With phonons at Γ and the response to a field (r2SCAN), we obtain for tetragonal magnesium antimonide (Mg3Sb2) [I-42d] (temperature: 900, bands: hse06, carriers: holes, doping: 19) an ε_s (AMSET input) of 12.9 and an effective polar-optical-phonon (POP) energy of 32 meV.
Calculations on hexagonal AuMg2 [P6_222] with r2SCAN yield a volumetric mass density of 7.34 g/cc, an E_hull (compound itself excluded from the hull) of 105 meV per atom, an E_coh of 2.69 eV atom⁻¹ and an electronic density of states at the Fermi level N(E_F) of 0.28 per eV per atom.
With r2SCAN, we obtain for orthorhombic AlBeO6ScTi [Pna2_1] a κ_ph,a (300 K, r2SCAN BTE) of 3.24 W/(m·K), a lattice thermal conductivity along the b axis at 300 K (BTE, r2SCAN) of 1.81 W/(m·K), a phonon thermal conductivity along the c axis at 300 K from r2SCAN Boltzmann transport calculations of 2.20 W/(m·K), a Λ at κ_cum/κ_L = 0.5 (r2SCAN phonon BTE, 300 K) of 5.6 nm, a directionally averaged lattice thermal conductivity κ_l at 300 K for a monoisotopic composition (Peierls–Boltzmann equation, r2SCAN) of 2.43 W/(m·K) and a relative weight of four-phonon processes in the scattering of heat-conducting phonons at 300 K (r2SCAN Boltzmann transport) of 10.2 %.
Calculations on tetragonal BMg2Rh2 [I4/mmm] with PBEsol yield an enthalpy of formation of -0.49 eV atom⁻¹.
Calculations on Hg2TaNbH2S4 [P-6m2] with r2SCAN+rVV10 yield an enthalpy of formation of -0.78 eV atom⁻¹.
Calculations on Al4Rh2O9 [P6322] with HSE06 yield a net magnetization of 0.00 μB/atom.
Calculations on monoclinic Er2O6S [C2/c] with r2SCAN, Reuss's bound at 300 K yield a r2SCAN Reuss-averaged bulk modulus at 300 K of 133.7 GPa.
With Meep, on r2SCAN, we obtain for tetragonal Os2PrSi2 [I4/mmm] a contrast of the reticle's dense line/space pattern of 97.2 % and a mask's best-focus shift between two pitches of 5.7 nm.
With a learned potential, on a structure that the potential relaxed and DFT didn't, we obtain for tetragonal AsFeLi2 [P4/nmm] a V_MLIP (MLIP-relaxed geometry, not DFT-relaxed) of 13.14 A^3/atom, an energy of formation ΔE_f from a machine-learned interatomic potential at the geometry optimized with that potential rather than DFT of -0.382 eV atom⁻¹ and an energy relative to competing phases from a machine-learning potential, on a geometry optimized with the potential but not with DFT of 211 meV per atom.
With r2SCAN, we obtain for a (110)-oriented surface of tetragonal AlCuIn2Li2Te6 [I-42d] an ionization potential of 5.45 eV.
With r2SCAN, we obtain for rhombohedral Ba5Bi6O18 [R3] an average interband ε_2 from 800 to 2500 nm of 6.1, a mean absorption cross section per unit volume of a small sphere in water at wavelengths from 700 to 1350 nm of 15.2 μm² per μm³ and a mean absorption cross section per unit volume of a small sphere in water at wavelengths from 400 to 700 nm of 10.1 μm² per μm³.
With r2SCAN+rVV10, we obtain for trigonal Ge3SSe2 [P-3m1] an atomic volume of 22.9 A^3/atom.
Calculations on orthorhombic CaMg2N4W [Pmn2_1] with r2SCAN yield a clamped-ion permittivity ε_∞ computed with the r2SCAN functional of 4.64.
Calculations on orthorhombic CuO2Pd [Pmmm] with r2SCAN+U, with independent particles yield a film extinction coefficient at 365 nm of 0.57 and a thin-film refractive index (n) at λ = 365 nm of 2.39.
With r2SCAN, we obtain for AgPtRhO4 [P2/m] an enthalpy of formation of -0.59 eV atom⁻¹.
Calculations on triclinic Cu2SeTe2 [P-1] with r2SCAN yield a bulk modulus K of 37 GPa.
With Boltzmann equation in r2SCAN, we obtain for rutile germanium dioxide [P4_2/mnm] (temperature: 300) an average κ_L (r2SCAN, 300 K) of 46.7 W/(m·K), a κ_lat along the lowest-conductivity axis (T = 300 K, BTE, r²SCAN) of 39.01 W/(m·K), a lattice thermal conductivity anisotropy ratio κ_max/κ_min at 300 K (BTE, r2SCAN) of 1.60, a r2SCAN Boltzmann-equation mean phonon linewidth relative to frequency at 300 K of 0.86 % and a fractional contribution of intermode tunnelling to κ_ph at T = 300 K from the phonon Boltzmann equation in r2SCAN of 0.56 %. Experiment gives GeO2 (P42/mnm) a thermal conductivity of 52.9 W/(m K) (film, 1100 nm, along c, 300 K, time-domain thermoreflectance).
Calculations on tetragonal Cu3K2Se3 [P4/nmm] with r2SCAN+rVV10 yield a width of the transparency window above the lowest plasmon of 0.61 eV, a width of the hyperbolic energy window of 0.00 eV, a C* of 8, a L* colour parameter of 49, an a* of 7 and a b* of -4.
Calculations on rhombohedral Cr12Cs5Ni8O48Tl3 [R3] with r2SCAN+U yield a volumetric mass density of 4.68 g/cc and an E_hull (compound itself excluded from the hull) of -3 meV per atom.
Calculations on Ba5Hg3 [P63/mcm] with r2SCAN yield a largest site-resolved magnetic moment of 0.28 Bohr magnetons, a magnetization of 0.02 T, an absolute value of the spin polarization at E_F of 16 % and a ferromagnetic stabilization energy relative to the lowest competing magnetic order of -21 meV per magnetic atom.
Calculations on tetragonal K2O5Ta2 [P4_2/mmc] with r2SCAN yield a reflectance contrast between polarisations at 633 nm of 59 points, an average interband ε_2 from 800 to 2500 nm of 2.7, a mean absorption cross section per unit volume of a small sphere in water at wavelengths from 700 to 1350 nm of 34.3 μm² per μm³ and a mean absorption cross section per unit volume of a small sphere in water at wavelengths from 400 to 700 nm of 8.3 μm² per μm³.
With r2SCAN, we obtain for tetragonal AsCd2I [I-42d] a modulus of elasticity in shear of 10 GPa and a Young's modulus (Y) of 28 GPa.
Calculations on trigonal Hg2KMo2NbSe3Te3 [P31m] with r2SCAN+rVV10 yield a volumetric mass density of 7.46 g/cc and an E_coh of 3.65 eV atom⁻¹.
With HSE06, we obtain for orthorhombic AsBaBiCdCs2 [Pmc2_1] a calculated band gap E_g of 0.75 eV.
With phonons alone in r2SCAN, at 300 K, we obtain for tetragonal Al4CuSc [I4/mmm] an electron mean free path λ at 300 K (r2SCAN) of 14.0 nm.
Calculations on Ti4V2O13 [C2/c] with r2SCAN+rVV10 with the gap of HSE06, with independent particles yield a film extinction coefficient at 248 nm of 1.74 and a thin-film refractive index (n) at λ = 248 nm of 2.94.
Calculations on triclinic C17H50Br [P1] with r2SCAN+rVV10 yield a volumetric mass density of 0.92 g/cc, an E_hull (compound itself excluded from the hull) of 42 meV per atom, an E_coh of 3.86 eV atom⁻¹ and an electronic density of states at the Fermi level N(E_F) of 0.04 per eV per atom.
Calculations on wurtzite gallium nitride (carriers: holes) with full matrix elements in PBEsol, on HSE06's bands yield a mobility of holes computed using the full matrix elements of 61 cm²/(V s).
Calculations on β-B2HfO5 with r2SCAN yield an enthalpy of formation of -3.04 eV atom⁻¹.
With r2SCAN+rVV10, we obtain for Ca3AlSb3 [Pnma] a volumetric mass density of 4.15 g/cc, an E_hull (compound itself excluded from the hull) of -13 meV per atom and an E_coh of 3.70 eV atom⁻¹. Experimentally, it has a density of 4.14 g/cm³ (theoretical density from unit cell).
With r2SCAN, we obtain for monoclinic Mo2O7Sr [P2_1/c] a volumetric mass density of 3.14 g/cc, an E_hull (compound itself excluded from the hull) of 74 meV per atom and an E_coh of 5.71 eV atom⁻¹.
With r2SCAN+U, we obtain for O'3-sodium nickel oxide a modulus of elasticity in shear of 81 GPa and a Young's modulus (Y) of 199 GPa.